Compound, Space group, System, Method, Remark, Result, lab value
A15 Nb3Sb, -, -2% isotropic strain within the (111) plane, r2SCAN, -, unit cell dimension a 5.246 Å; density 9.224 g/cm³; mean nearest-neighbour (NN) spacing 2.696 Å; shortest center-to-vertex distance in the Nb coordination polyhedron 2.623 Å; maximum distance from Nb to its first-shell neighbors 3.295 Å; lattice strain Δd/d_0 of the (111) planes 1.950 %, "unstrained Nb3Sb (β-W, Pm-3n): a = 5.264 Å, density = 9.126 g/cm³"
1T-TiTe2, "P-3m1, #164", under 1 GPa, LDA, -, N(E) within ~0.2 eV of E_F 0.483 states/eV per atom; average v_F 4.645 10⁵ m/s, -
InP, -, +2% [111] uniaxial strain, RPBE, -, mean atomic volume 27.4 Å³ per atom, unstrained InP (F-43m): volume = 25.41 Å³/atom (diffraction)
TaNbCN, "R3m, #160", +4.5% shear deformation between [1-100] and [0001], PBE, -, mean nearest-neighbour (NN) spacing 2.171 Å; shortest center-to-vertex distance in the Nb coordination polyhedron 2.173 Å; maximum distance from Nb to its first-shell neighbors 2.380 Å, -
HfTaAlC, "P-3m1, #164", -, r2SCAN, -, N(E) within ~0.2 eV of E_F 0.294 states/eV per atom, -
CuCl, P4/nmm, -, optB88-vdW, doubtful: it relaxed to a cell whose proportions differ from the given one's by over 8%, formation energy per atom -0.51 eV per atom, CuCl (F-43m): formation enthalpy = -137.2 kJ/mol
Na2ZnSi2O6, Fdd2, +1.5% uniaxial strain along [010], PBE, -, E(ε) − E(0) 0.666 meV per atom; uniaxial stress σ (positive in tension) 1.149 GPa, -
ScGaO3, "R32, #155", -, r2SCAN, -, average electron effective mass 0.48 m_e, -
wurtzite ZnS, -, B4-type starting model, PBEsol, -, formation energy per atom -0.82 eV per atom, ZnS (F-43m): formation enthalpy = -206.1 kJ/mol
CuZnO2, "C2/m, #12", -, r2SCAN, -, average distance from the Cu site to its 6 nearest neighbors 2.118 Å, -
Ir2NiCu3, P-3m1, -, PBE, -, density 13.56 g/cm³; mean nearest-neighbour (NN) spacing 2.574 Å; unit cell dimension a 2.663 Å; c lattice constant 12.64 Å; average distance from the Ir site to its 12 nearest neighbors 2.649 Å, -
InGa5P6, "R3, #146", -, PBEsol+D3, -, m_h* (harmonic average over directions) 0.242 m_e, -
Ge2Ga2O5, "P-3m1, #164", -, rVV10, -, formation energy per atom -1.32 eV per atom, -
Zn2CdSnO4, "P4mm, #99", -, PBE+D3, -, formation energy per atom -0.95 eV per atom, -
GaAl2B2As5, "Imm2, #44", -2% [100] uniaxial strain, HSE06, -, theoretical smallest direct gap 1.123 eV, -
fluorite-type PbF2, -, -, GW (G₀W₀@PBE), -, theoretical smallest direct gap 6.447 eV, "band gap = 5.0 eV (CaF2 type, approximate)"
Hf3BC2, "I4/mmm, #139", under 12 GPa, PBE, -, mean atomic volume 12.4 Å³ per atom, -
Hf3NbN4, C2/m, -1.2% biaxial strain in the (010) plane, PBE, -, mean atomic volume 11.4 Å³ per atom, -
Ta4Al3Ru, "Im-3m, #229", -, PBEsol, -, lowest zone-center optical phonon frequency (negative if imaginary) -104.2 1/cm, -
Mn2Ti2Sb2O11, C2/m, -, r2SCAN, -, magnetic moment 0.35 μB per atom, -
Nb5CN4, "R-3m, #166", under 5 GPa, LDA, -, N(E) within ~0.2 eV of E_F 0.414 states/eV per atom, -
Sn4CuAu3, P-3m1, -, PW91, -, Fermi-level density of states 0.345 states/eV per atom, -
Nb3Mo2CN4, Amm2, -, SevenNet-0 (machine-learned potential), -, modulus of rigidity (Hill average) 128.0 GPa; polycrystalline Young's modulus (Hill) 335.8 GPa; VRH Poisson's ratio 0.311; longitudinal wave speed c_L in a polycrystal 7.534 km s⁻¹; transverse acoustic velocity v_T in polycrystalline form 3.944 km s⁻¹; Θ_D (elastic) 593.0 K, -
Au2BiS3, "P2_1/c, #14", -, PBE, doubtful: it includes the strain energy of another functional's geometry, formation energy per atom -0.15 eV per atom, -